Calculated properties

Within DFT-PBEsol, Cs3Cu2I (space group P4/mmm) (remark: without LO-TO splitting) is found to have a maximum zone-center phonon frequency (no LO-TO splitting) of 134 1/cm.
Within HSEsol, Mg4S2SeTe (space group P-4m2) is found to have a calculated smallest direct gap of 2.603 eV and a hole conductivity effective mass (directional harmonic mean) of 0.623 m_0.
MnFe11Pt2Pd2 (space group Amm2) ((100) in-plane biaxial strain of -2.4%) was studied in DFT-PBEsol, where its magnetization M equals 2.07 μB per atom.
Within mBJ, chalcopyrite ZnSiP2 (space group I-42d) (+0.8% biaxial strain in the (001) plane) is found to have a CBM effective mass of 0.40 m_0. In the lab, unstrained ZnSiP2 (I-42d) shows an electron mass of 0.11 m_e.
phosphorus (space group Pa-3) was studied in r2SCAN+D3(BJ), where its unit-cell parameter a equals 6.542 Å, its crystallographic density Dx equals 1.470 g/cm3, its average nearest-neighbor distance equals 1.891 Å and its minimum nearest-neighbour distance for P equals 1.891 Å. As measured, P (white, cubic, I-43m) has a density of 1.823 g/cm³.
Within DFT-r2SCAN, Sr2Y2O2S3 (space group C2/m) is found to have an average volume per atom of 22.5 Å^3/atom.
LaCuGe (space group P63/mmc) was studied in PET-OMat-S (machine-learned potential), where its average volume per atom equals 22.0 Å^3/atom.
V2GaGe (space group P63/mmc) was studied in DFT-HSE06 (remark: without LO-TO splitting), where its maximum zone-center phonon frequency (no LO-TO splitting) equals 348 1/cm.
Within DFT-HSE06, CaOF (space group C2/m) (+2.4% biaxial strain in the (001) plane) is found to have a distance from Ca to its farthest first-shell neighbor of 2.470 Å and a (001) out-of-plane strain of -2.263 %.
Within PET-OMat-S (machine-learned potential), SnSb2Se2Te2 (space group I-4m2) is found to have a lowest Γ-point phonon frequency excluding acoustic modes (imaginary reported as negative) of -126.0 1/cm.
Within DFT-r2SCAN, CdPb4S4Se (space group R3m) is found to have a calculated E_gap of 0.85 eV.
Within DFT (LDA), ordered Zr1.5Ti1.5Pb (space group P-6m2) is found to have an electronic DOS in a window of about ±0.2 eV centered on the Fermi energy of 1.102 states/eV per atom.
Within DFT-r2SCAN, tetragonal barium molybdate (+1.5% uniaxial deformation along [100]) (remark: doubtful) is found to have a CBM effective mass of 2.48 m_0.
PdO2F2 (space group P-1) was studied in HSE06+D3, where its calculated E_gap equals 2.33 eV.
Hf3VCo4 (space group P4/mmm) was studied in HISS, where its electronic DOS in a window of about ±0.2 eV centered on the Fermi energy equals 0.236 states/eV per atom, its spin polarization around the Fermi energy equals 70.86 % and its largest atomic spin magnetic moment equals 1.681 Bohr magnetons.
Sr3As2O4Te2 (space group R-3m) was studied in rVV10, where its average volume per atom equals 20.3 Å^3/atom.
Sn2TaZrO6 (space group R3m) was studied in MACE-MPA-0 (machine-learned potential), where its formation energy per atom equals -2.38 eV atom⁻¹.
C3IN (space group P21/m) (at 3 gigapascals) was studied in HLE16 (remark: doubtful), where its hole conductivity effective mass (directional harmonic mean) equals 4.960 m_0.
Ba5SrTi4O14 (space group Amm2) (+0.5% uniaxial strain along [001]) was studied in DFT-r2SCAN, where its strain energy Es equals 0.122 meV atom⁻¹ and its uniaxial stress (tension positive) equals 0.815 GPa.
K2TaRuO6 (space group Fm-3m) was studied in DFT-r2SCAN (remark: not the ground state), where its compression modulus equals 196 GPa.
Ba4Co2AuZn (space group P-6m2) was studied in SevenNet-0 (machine-learned potential), where its compression modulus equals 10 GPa.
Ga4NPAs2 (space group I-42m) was studied in SOGGA11, where its formation energy per atom equals -0.12 eV atom⁻¹.
Within DFT-HSE06, LaNiAl (space group C2/m) (+3.38% shear deformation between [010] and [100]) is found to have a calculated E_gap of 0.00 eV. When unstrained LaNiAl (phase not stated) is measured, the band gap is 0 eV (a metal, no gap).
GdVO4 (space group I41/amd) (-2.4% uniaxial strain along [001]) was studied in DFT-PBEsol, where its average volume per atom equals 13.4 Å^3/atom. In experiments on unstrained GdVO4 (I41/amd), the volume is 13.86 Å³/atom (293 K, diffraction).